Calculated properties

ordered Sn$_{0.125}$Si$_{0.875}$C [C2] | r²SCAN+rVV10 | calculated widest gap near the Fermi level: 1.803 eV | calculated gap between filled and empty levels: 1.803 eV
InZnHf$_2$(110) [P4/mmm], 6.4 Å slab | r²SCAN+SOC | work function: 3.9 eV
BiInAg(110) [F-43m], 9.6 Å slab | LDA (remark: doubtful: it includes the strain energy of another functional's geometry) | surface energy: 0.6 J/m2
CdI2-type SiS2 [P-3m1], Cu substituting for Si, 1 in 9 | r²SCAN+D3(BJ) | substitution energy: 2.5 eV
Mn$_2$Ge [I4/mmm] | HSE06 | density of states within about 0.4 eV of the Fermi level: 0.317 states/eV per atom | spin polarisation near the Fermi level: -6.13 % | largest spin moment on one atom: 4.427 μB
ZnO$_2$ (zinc peroxide) [Pa-3], Mg$_{\mathrm{Zn}}$ center, 1 of 16 replaced | HSE06 | calculated widest gap near the Fermi level: 4.583 eV | calculated gap between filled and empty levels: 4.583 eV; vs experiment: ZnO2 (Pa-3): band gap 4.6 eV (nanostructure, optical absorption)
ordered Mg$_{0.2}$Hg$_{0.8}$Te [Cm], Br$_{\mathrm{Te}}$ center (site 5 of 5), 1 of 15 replaced | MS1 | calculated gap between filled and empty levels: 0.000 eV
AlInSe$_3$, As$_{\mathrm{Se}}$ center (next to 3 Al) in a sheet, 8.33% As doping | HSE06 (remark: doubtful) | calculated widest gap near the Fermi level: 2.087 eV | net spin moment of the cell: 1 μB | largest spin moment on one atom: 0.185 μB
L12 Ir$_3$Ta [Pm-3m], Fe$_{\mathrm{Ir}}$ center, 1 of 24 replaced | vdW-DF-cx (remark: doubtful: it includes the strain energy of another functional's geometry) | substitution energy: 0.9 eV
Ni$_2$IrSb$_6$(11-20) [P-31m], 6.6 Å slab | r²SCAN | mean distance to the nearest neighbour: 2.528 Å | distance between the film's outermost nuclei: 5.399 Å | shortest distance between two atoms: 2.501 Å
CrNb$_5$CN$_5$ [Pm], Bi$_{\mathrm{Nb}}$ center (site 5 of 5), 1 of 10 replaced | optB88-vdW (remark: not the ground state; doubtful: it includes the strain energy of another functional's geometry) | substitution energy: 5.7 eV
ordered Cd$_{0.4}$Hg$_{0.6}$Te(100) [Imm2], 9.2 Å slab | Stillinger-Weber (force field) | surface energy: 0.5 J/m2
SbSeCl [P3m1], isolated sheet, 3 ML | PET-MAD-S 1.6+D3(BJ) (machine-learned potential) | cleavage energy: 0.3 J/m2
hexagonal hafnium diboride, Cu$_{\mathrm{Hf}}$ center, 1 of 8 replaced | HSE06 | density of states within about 0.4 eV of the Fermi level: 0.113 states/eV per atom
Ta$_3$Se$_{12}$I [P4/mnc] | PBEsol | bulk modulus: 23 GPa
Pd$_4$W [I4/m] | PBEsol | density of states within about 0.2 eV of the Fermi level: 0.744 states/eV per atom | shear modulus (Hill average): 96.31 GPa | Young's modulus (Hill average): 255.5 GPa | elastic constant C11: 347.2 GPa | elastic constant C12: 174.8 GPa | elastic constant C13: 207.9 GPa
Sc3Cu4Si2 [P-62m], (10-10) surface, 5.5 Å film | WC | calculated band gap: 0.0 eV
In$_2$AuTi [P4/mmm], In$_{\mathrm{Au}}^{0}$ center, supercell of 32 atoms | v2-sregTM | density of states within about 0.4 eV of the Fermi level: 0.498 states/eV per atom
RhIrFeSc(110) [F-43m], 8.7 Å slab | r²SCAN | surface energy: 1.8 J/m2
GaZnMn$_4$C$_2$(11-20) [P-6m2], 5.7 Å slab | PBEsol+DMFT | largest lasting moment of a d shell in the paramagnet: 2.826 μB | largest instantaneous moment of a d shell: 3.135 μB
PdNb$_2$Si$_2$ [P4/mbm] | HSE06 | density of states within about 0.2 eV of the Fermi level: 0.424 states/eV per atom
Cu2ZnGeTe4 [I-42m], V substituting for Zn, 1 in 5 | PBEsol (remark: doubtful: the moment doesn't fit the electron count, so bands are partly filled on this k-mesh) | net spin moment of the cell: 2.296 μB | largest spin moment on one atom: 2.075 μB
Sc$_6$GeTe$_3$S$_2$ [C2] | HSE06 | calculated band gap: 0.0 eV
VNbO4 [P-421m], (100) surface, 9.4 Å film | vdW-DF (remark: doubtful: it includes the strain energy of another functional's geometry) | surface energy: 1.1 J/m2
L1₂-ordered AgPt$_3$, Mg$_{\mathrm{Pt}}$ center, 1 of 24 replaced | r²SCAN-L (remark: doubtful: it includes the strain energy of another functional's geometry) | substitution energy: -1.7 eV
ordered Cd$_{0.8}$Zn$_{0.2}$S [Imm2] | HSE06 | calculated band gap: 2.3 eV
SnCuRhMg(110) [F-43m], 11.1 Å slab | SevenNet-l3i5 (machine-learned potential) | surface energy: 0.8 J/m2
Y$_8$CGe$_3$Te$_4$ [R-3m], Sb$_{\mathrm{Ge}}$ center, 1 of 6 replaced | r²SCAN | lattice constant a: 8.363 Å | lattice constant c: 21.18 Å | mean distance from the doped site to its 6 nearest neighbours: 2.982 Å | change in volume per atom: 0.917 %
CaPd2InGa [P4/nmm], (100) surface, 8.7 Å film | r²SCAN | density of states within about 0.2 eV of the Fermi level: 0.472 states/eV per atom
NbV2W3Mo6 [Cmmm] | PET-OMAD-S (machine-learned potential) | formation energy: 0.0 eV/atom
RuBe$_2$(10-10) [P6$_3$/mmc], 11.2 Å slab | MS-PBEl (remark: doubtful: it includes the strain energy of another functional's geometry) | surface energy: 3.1 J/m2
La2Y2Sc2O9 [Cm], Ti substituting for Y (5-fold site), 1 in 4 | r²SCAN+D3(BJ) | net spin moment of the cell: 1 μB | largest spin moment on one atom: 0.079 μB